compound  symmetry  system  functional  volume [Å³/atom]  experimental value
Hg3Se2Cl2  I213  -  MACE-MPA-0 (machine-learned potential)  29.5  volume 26.56 Å³/atom (diffraction)
tetragonal Nb5Ru  P4/mmm  +0.8% uniaxial deformation along [100]  r2SCAN meta-GGA  17.2  -
trigonal Al8P4As3Sb  P3m1  -2.25% uniaxial deformation along [11-20]  HSE06 hybrid DFT  22.1  -
Sr2Mn2OS2F2  I4/mmm  -  r2SCAN meta-GGA  16.9  -
orthorhombic ordered CdSe0.75Te0.25  Pmm2  -  r2SCAN+D3(BJ)  29.8  -
Co2TaSi2  I4/mmm  -  AM05  12.3  -
orthorhombic YAlSi  Cmcm  -  AM05  21.0  volume 19.57 Å³/atom (diffraction)
cubic Ti3Ag  Pm-3n  ε_biax = -1% in the (001) plane  EAM (force field)  18.1  unstrained Ti3Ag (P4/mmm): volume 17.31 Å³/atom (diffraction)
Pb2CdSn3Se6  C2/m  -  DFT-LDA  26.2  -
orthorhombic indium(II) sulfide (InS)  Pnnm  ε_biax = +1.6% in the (001) plane  PET-MAD-S 1.6+D3(BJ) (machine-learned potential)  24.5  unstrained InS (Pnnm): volume 23.29 Å³/atom (diffraction)
orthorhombic Ga4BSb5  Imm2  -  r2SCAN meta-GGA  26.4  -
rhombohedral CsInS2  R-3m  -  DFT (PBEsol)  26.2  -
Li2PbGeS4  I-42m  -  OFR2  20.3  -
trigonal ZnCd2STe2  P3m1  -  DFT-LDA  28.3  -
orthorhombic Rb2AuAs  Cmcm  -  DFT-LDA  29.6  -
tetragonal Hg2SnGeP4  I-4  -  HSE06 hybrid DFT  23.8  -
monoclinic Be2Ge2P3As  C2  -  optB86b-vdW  18.2  -
Zr4PdAu  I422  -  MS-B86bl  20.5  -
Cs2Pt  Fm-3m  -  r2SCAN meta-GGA  45.1  -
monoclinic Cs2NaInI4  P2/m  -  AM05  48.0  -
trigonal NbMoS3Se  P3m1  -  rVV10  20.0  -
orthorhombic Ti4CuAg  Cmmm  -  r2SCAN+rVV10  16.0  -
monoclinic Cs2Li2Cd2Se3S  C2  -  r2SCAN+D3(BJ)  27.3  -
rhombohedral ZnGaAsS  R3m  ε_biax = +1.5% in the (0001) plane  MACE-MPA-0 (machine-learned potential)  22.6  -